DFT results

According to B1WC, 3R-Lu2CCl2 has a computed smallest valence-to-conduction band gap at the same k-point of 1.989 eV.
According to DFT (PBEsol), ScBi in P213 has a Poisson's ratio (Voigt–Reuss–Hill average) of 0.289, a polycrystalline longitudinal elastic wave velocity v_l of 3.623 km/s, a polycrystalline shear wave velocity of 1.974 km/s and a θ_D from elastic constants of 225.2 K.
At the hybrid DFT (HSE06) level, Rh2CoSi (rhodium cobalt silicide) in I4/mmm shows a computed band gap of 0.0 eV.
According to DFT (r2SCAN), ordered Sn0.25Ge0.75O2 in C2/m (+1% uniaxial strain along [100]) has a cell volume per atom of 10 A^3/atom.
At the SevenNet-l3i5 (machine-learned potential) level, KAg2PSe4 in I222 shows an arithmetic mean of the Voigt and Reuss shear moduli of 7.56 GPa, a polycrystalline Young's modulus (Hill) of 20.10 GPa, a Poisson's ratio (Voigt–Reuss–Hill average) of 0.329, a polycrystalline longitudinal elastic wave velocity v_l of 2.542 km/s, a polycrystalline shear wave velocity of 1.282 km/s and a θ_D from elastic constants of 142.4 K.
According to DFT (PBEsol), Mn5Mo2 intermetallic in I4/mmm (remark: doubtful) has a mean density of states in a window of roughly ±0.2 eV centred on E_F of 1.258 states/eV per atom, a degree of spin polarisation around E_F of 48.77 %, an arithmetic mean of the Voigt and Reuss shear moduli of 73.57 GPa, a polycrystalline Young's modulus (Hill) of 190.6 GPa, a second-order elastic constant C11 of 183.9 GPa and a second-order elastic constant C12 of 100.1 GPa.
At the DFT (LDA) level, MgCdHg2Se4 in P3m1 shows a ΔH_f of -0.5 eV atom⁻¹.
At the vdW-DF3-opt1 level, 1T-TiSe2 in P-3m1 (-0.75% uniaxial strain along [1-100]) shows a mean density of states in a window of roughly ±0.2 eV centred on E_F of 0.309 states/eV per atom and a Fermi velocity averaged over the Fermi surface of 3.540 10⁵ m/s.
According to DFT (r2SCAN), Li3GaTe4 (lithium gallium telluride) in I-42m (remark: doubtful: the cell is unstable against strain in DFT) has a second-order elastic constant C11 of 26.02 GPa, a second-order elastic constant C12 of 19.59 GPa, a second-order elastic constant C13 of 18.24 GPa, a second-order elastic constant C33 of 49.78 GPa and a second-order elastic constant C44 of 6.56 GPa.
According to PBE0@PBE, Ca2BiTaO6 (calcium bismuth tantalum oxide) in C2/m has a computed band gap of 4.2 eV.
According to DFT (r2SCAN), FeCo2PtN (iron cobalt platinum nitride) in P4/mmm has a mean density of states in a window of roughly ±0.2 eV centred on E_F of 0.534 states/eV per atom, a degree of spin polarisation around E_F of -68.78 % and a maximum spin magnetic moment on a single atom of 2.940 μB.
According to DFT (r2SCAN), Cu3BrI2 in Imm2 has a cell volume per atom of 26 A^3/atom.
At the SOGGA11 level, Ru2Co11NiZn2 intermetallic in I4/mmm (+1% biaxial strain in the (001) plane) shows a mean density of states in a window of roughly ±0.4 eV centred on E_F of 1.657 states/eV per atom, a degree of spin polarisation around E_F of -22.66 % and a maximum spin magnetic moment on a single atom of 1.380 μB.
According to hybrid DFT (HSE06), Rb2MnCl4 (rubidium manganese chloride) in I4/mmm has a computed band gap of 4.0 eV.
According to DFT (PBEsol), PtPdAgIn intermetallic in Pmmm has a cell volume per atom of 16 A^3/atom.
At the HSE12s level, ScCo2TaO6 in R3 (remark: doubtful: the cells may be in different spin or electronic states, so their differences needn't come from the stated change) shows a computed band gap of 1.8 eV.
According to N12, MnCoGe (manganese cobalt germanide) in Pnma has a mean density of states in a window of roughly ±0.4 eV centred on E_F of 0.658 states/eV per atom, a degree of spin polarisation around E_F of -30.98 % and a maximum spin magnetic moment on a single atom of 3.081 μB. Experimentally, it has an ordered moment of 3.54 μB (for Mn, 1.2 K, neutron powder diffraction).
According to r2SCAN+rVV10, BaTiAs2O8 in P-3 (+1.5% biaxial strain in the (0001) plane) has a computed band gap of 3.3 eV.
At the DFT (PBEsol) level, ordered In0.5Ga2.5PBi2 in P3m1 shows a cell volume per atom of 28 A^3/atom.
According to mTASK, CdHg3Zn3Te7 (cadmium mercury zinc telluride) in R3m has a strong-absorption onset (α = 10 μm⁻¹) of 2.224 eV, a reflectivity at 589 nm of 26.20 %, an optical constant n at 589 nm of 3.036, a k at 589 nm of 0.408, an optical constant n at 193 nm of 1.960 and a k at 193 nm of 1.677.
At the optB88-vdW level, Pd2Pt13 intermetallic in P-1 (remark: doubtful: it includes the strain energy of another functional's geometry) shows a ΔH_f of 0.0 eV atom⁻¹.
According to SCAN+rVV10, GaBN2 in P-4m2 (+2% uniaxial strain along [110]) has an energy relative to the unstrained structure of 2.980 meV per atom and a stress along the uniaxial loading direction (positive for tension) of 6.543 GPa.
According to r2SCAN-L, AgZn2GaS4 (silver zinc gallium sulfide) in Aem2 (remark: doubtful: it includes the strain energy of another functional's geometry) has a relative energy vs. I-42m ordering of 22.23 meV per atom.
According to DFT (PBEsol), ordered Cs1.5Rb0.5O in P-4m2 has a harmonic average of the effective mass of holes over crystal directions of 2.164 m₀.